Calculated properties

1. Ni8In3Bi in P-6m2, external pressure of 1.5 GPa: DFT (PBE) volume strain εV -1.149 %
2. marcasite-type RuAs2 in Pnnm, uniaxial strain ∥ [010]: +0.5%: DFT (PBEsol) largest Ru–ligand distance in the first coordination shell 2.470 Å
3. A15 V3Pt in Pm-3n: RPBE calculated band gap 0.00 eV; vs experimental value: band gap = 0 eV (a metal, no gap)
4. CsAlS2 in Fd-3m: DFT (PBEsol) Poisson's ratio (Hill) 0.366
5. MgSnO2 in P4/nmm: PBE+D3(BJ) a-axis length 3.881 Å, lattice parameter c 7.708 Å, calculated density 5.007 g/cc, mean NN distance 2.062 Å
6. WTi3Si4 in Pmm2, -1.5% uniaxial strain along [001]: DFT (PBE) largest Ti–ligand distance in the first coordination shell 3.025 Å, mean ε_trans 0.538 %
7. rock salt CaSe in Fm-3m, shear strain of +1.12% between the [001] and [110] directions: DFT (LDA) calculated smallest direct gap 2.876 eV; vs experimental value: unstrained CaSe (NaCl structure, Fm-3m): smallest direct gap = 4.9 eV (2 K, at X)
8. WTiO4 in I-4m2, -2% isotropic strain within the (001) plane: PET-MAD-S 1.6 (machine-learned potential) energy relative to the unstrained structure 18.83 meV per atom, half-trace of the in-plane stress tensor (compression negative) -14.33 GPa
9. Mn3IrAl3Sn in P-6m2, -2.4% isotropic strain within the (0001) plane: DFT (LDA) largest on-site spin moment 1.687 μB
10. Ti3Pt in Pm-3n, uniaxial strain ∥ [111]: -1.5%: DFT (LDA) near-Fermi-level density of states (DOS, window half-width ≈ 0.2 eV) 1.244 states/eV per atom
11. WO3 in Pm-3m, +1% biaxial strain in the (001) plane: DFT (PBEsol) calculated density 6.881 g/cc, mean NN distance 1.909 Å, shortest bond length from W to its first coordination sphere 1.898 Å, largest W–ligand distance in the first coordination shell 1.920 Å, strain perpendicular to the (001) plane -0.139 %; vs experimental value: unstrained WO3 (monoclinic, P21/c): density = 7.2 g/cm³
12. ordered Hf0.4Zr0.6O2 in I4/mmm, +1.2% isotropic strain within the (001) plane: DFT (PBEsol) orientationally averaged effective hole mass (harmonic average) 0.698 m_0, energy relative to the unstrained structure 5.625 meV per atom, half-trace of the in-plane stress tensor (compression negative) 7.298 GPa
13. Cu2ZnSnO4 in P-3m1, -1.5% isotropic strain within the (0001) plane: SevenNet-0 (machine-learned potential) atomic volume 13.4 Å3/atom
14. RuCoAl2 in P4/mmm, P4/mmm ordering, 67% unlike pairs: DFT (PBEsol) atomic volume 12.3 Å3/atom
15. Cs2CuLaCl6 in Fm-3m, external pressure of 2 GPa: DFT (PBEsol) atomic volume 27.3 Å3/atom
16. VNbO4 in Cmmm, -3.6% uniaxial strain along [100]: DFT (PBEsol) largest V–ligand distance in the first coordination shell 1.982 Å, mean ε_trans 0.955 %